{"compound": "orthorhombic AgCu3Ni2Sn2", "space_group": "Pmm2", "system": "+0.75% axial strain in the [100] direction", "method": "r²SCAN", "volume per atom [A^3/atom]": 14}
{"compound": "K2Li2AsBr", "space_group": "R3m", "method": "GGA-PBE", "volume per atom [A^3/atom]": 34}
{"compound": "Sr2HfTiO6", "space_group": "Amm2", "method": "GGA-PBEsol", "volume per atom [A^3/atom]": 13}
{"compound": "trigonal Ge2Ga2Te5", "space_group": "P-3m1", "method": "DFT-LDA", "volume per atom [A^3/atom]": 26}
{"compound": "orthorhombic ScGe", "space_group": "Cmcm", "system": "biaxially strained by +0.5% in the (100) plane", "method": "MACE-MPA-0 (machine-learned potential)", "volume per atom [A^3/atom]": 19}
{"compound": "AlB2As3", "space_group": "P3m1", "system": "+0.8% biaxial strain in the (0001) plane", "method": "DFT-LDA", "volume per atom [A^3/atom]": 17}
{"compound": "trigonal ZnGeN2", "space_group": "P3m1", "system": "biaxially strained by +0.75% in the (0001) plane", "experiment": "unstrained ZnGeN2 (Pna21): volume 11.40 Å³/atom (diffraction)", "method": "LAK", "volume per atom [A^3/atom]": 12}
{"compound": "rhombohedral LiOH", "space_group": "R3m", "experiment": "LiOH (P4/nmm): volume 9.08 Å³/atom (diffraction)", "method": "GGA-PBE", "volume per atom [A^3/atom]": 8}
{"compound": "rock salt NaBr", "system": "at 6 gigapascals", "experiment": "NaBr (Fm-3m) at ambient pressure: volume 26.65 Å³/atom (305 K, diffraction)", "method": "GGA-PBE", "volume per atom [A^3/atom]": 23}
{"compound": "monoclinic ZrSSe", "space_group": "C2/m", "method": "PET-MAD-S 1.6+D3(BJ) (machine-learned potential)", "volume per atom [A^3/atom]": 24}
{"compound": "tetragonal Pb3Sn2Se2Te3", "space_group": "I4mm", "system": "at 2 gigapascals", "method": "GGA-PBE", "volume per atom [A^3/atom]": 31}
{"compound": "tetragonal PbCdGeS4", "space_group": "I-4", "system": "biaxially strained by +2.4% in the (001) plane", "method": "GGA-PBE", "volume per atom [A^3/atom]": 30}
{"compound": "tetragonal H4ScNF4", "space_group": "I4/mcm", "system": "at 4 gigapascals", "experiment": "H4ScNF4 (Pnma) at ambient pressure: volume 10.73 Å³/atom (93 K, diffraction)", "method": "PBE+D3(BJ)", "volume per atom [A^3/atom]": 9}
{"compound": "HfSi", "space_group": "Cmmm", "experiment": "HfSi (Pnma): volume 16.97 Å³/atom (diffraction)", "method": "MACE-MPA-0 (machine-learned potential)", "volume per atom [A^3/atom]": 18}
{"compound": "orthorhombic Hf2NbMoSi4", "space_group": "Pmmm", "method": "GGA-PBE", "volume per atom [A^3/atom]": 16}
{"compound": "cubic Pb2ZrRuO6", "space_group": "Fm-3m", "method": "SevenNet-0 (machine-learned potential)", "volume per atom [A^3/atom]": 14}